Calculated properties

PET-OMat-S (machine-learned potential) run on InGaAlN3 (Cm, #8) (remark: without LO-TO splitting) finished: top optical phonon = 710 cm-1
Stillinger-Weber (force field) run on Zn5S2Se2Te (R3m) finished: lowest optical phonon at the zone centre (negative if imaginary) = 45.02 cm⁻¹
PBE run on L10 NiZn finished: elastic Debye temperature = 388.6 K
PBE+D3(BJ) run on 1T-SnSSe finished: volume = 24.0 Å³/atom
r²SCAN run on HfZrCN (P4/mmm) finished: bulk modulus = 257 GPa
HSE06 run on BiAlS3 (R3c, #161), at 1.5 GPa finished: calculated smallest direct gap = 2.533 eV
PBE run on Sr3ZrMoO7 (I4mm, #107) finished: density = 5.342 g/cm³, mean distance to the nearest neighbour = 2.177 Å, lattice constant a = 4.083 Å, lattice constant c = 20.96 Å, mean distance from the Zr site to its 6 nearest neighbours = 2.068 Å
r2SCAN+D3(BJ) run on HgBr (I4/mmm) finished: volume = 30.4 Å³/atom; vs observed: volume = 30.00 Å³/atom (diffraction)
PBEsol run on MnTe (P6_3/mmc, #194), +0.75% shear strain between [0001] and [1-100] finished: mean Fermi velocity = 3.313 10⁵ m/s, largest spin moment on one atom = 3.744 μB, energy relative to the unstrained cell = 0.112 meV/atom, shear stress = 0.239 GPa; vs observed: unstrained MnTe (NiAs type, P63/mmc): ordered moment = 5 μB (for Mn)
MACE-MPA-0 (machine-learned potential) run on TaNbSb2 (Imm2, #44) finished: shear modulus (Hill average) = 70.78 GPa, Young's modulus (Hill average) = 183.1 GPa, Poisson's ratio (Hill average) = 0.293, longitudinal speed of sound in a polycrystal = 4.923 km/s, transverse speed of sound in a polycrystal = 2.663 km/s, elastic Debye temperature = 318.1 K
PBEsol run on SiAl5 (C2/m, #12) finished: energy of formation = 0.04 eV/atom
GW (G₀W₀@PBEsol) run on Ga2AlP3 (I-4m2) finished: calculated band gap = 2.17 eV
LDA run on MnCrGa2 (Fm-3m, #225), +2.25% shear strain between [110] and [001] finished: mean distance to the nearest neighbour = 2.500 Å, shortest distance from Cr to its first shell of neighbours = 2.503 Å, longest distance from Cr to its first shell of neighbours = 2.552 Å
PW91 run on ZrNi4Zn (F-43m, #216) finished: density of states within about 0.2 eV of the Fermi level = 0.610 states/eV per atom
PBE run on Sc2GaAl3N6 (Cm, #8), -1% biaxial strain in the (100) plane finished: hole mass (harmonic mean over directions) = 0.382 m_e, energy relative to the unstrained cell = 3.314 meV/atom, mean in-plane stress, positive in tension = -5.297 GPa
PBE run on Ti8Fe7Al15 (Imm2, #44) finished: calculated gap between filled and empty bands at the mesh's k-points, which can be wider than the band gap (0 if under 0.1 eV) = 0.00 eV